Calculated properties

Sr<sub>2</sub>Ta<sub>2</sub>O<sub>7</sub> [No. 227] by revPBE → directionally averaged hole effective mass (harmonic mean) 1.359 m_e
CoAuB<sub>2</sub> [No. 38] by PBE → V/N 10.3 Å^3/atom
PdTaNbSe6, sheet, +4.8% biaxial strain in its plane by PBE → vacuum work function 5.22 eV
AsSbSe<sub>2</sub>Te [No. 160] by GW (G0W0 from PBEsol) (remark: doubtful: the k-points may have missed a band edge, or a crossing of bands) → calculated E<sub>g</sub> (direct) 0.436 eV
Pb<sub>2</sub>ZrTiO<sub>6</sub> [No. 123] by PBE → V/N 13.6 Å^3/atom
MgZnO2 [P3m1], +0.8% biaxial strain in the (0001) plane by rigid-ion Morse (force field) → V/N 11.9 Å^3/atom
Ni<sub>8</sub>GeSi<sub>7</sub> [No. 6], +1.5% biaxial strain in the (100) plane by r2SCAN → electronic density of states near the Fermi level (within about 0.4 eV) 0.285 states/eV per atom, elastic strain energy 4.104 meV/atom, mean in-plane normal stress in the tension-positive convention 3.087 GPa
Ge<sub>3</sub>C [No. 12], +1% biaxial strain in the (010) plane by PBE → V/N 17.7 Å^3/atom
WS2, sheet by PBE (remark: without LO-TO splitting) → ω<sub>max</sub>(Γ) 427 1/cm
α-BeCl2 [Ibam], +1.2% biaxial strain in the (001) plane by r²SCAN+D3(BJ) → V/N 22.4 Å^3/atom; vs observed: unstrained BeCl2 (Ibam): volume = 22.58 Å³/atom (diffraction)
GaP, -3% biaxial strain in the (001) plane by GFN1-xTB (tight binding) → softest optical mode frequency at q = 0 (negative if unstable) 316.6 1/cm
MnB<sub>2</sub> [No. 191] by r2SCAN (remark: not the ground state; doubtful) → elastic stiffness coefficient c<sub>44</sub> 88.38 GPa, Voigt-Reuss-Hill Poisson ratio ν<sub>VRH</sub> 0.217, longitudinal acoustic velocity (polycrystalline average) 7.568 km/s, transverse sound velocity v<sub>t</sub> of the polycrystalline aggregate 4.551 km/s, elastic Debye temperature θ<sub>D</sub> 749.6 K; vs observed: Debye temperature = 632 K (calorimetric, low-temperature specific heat)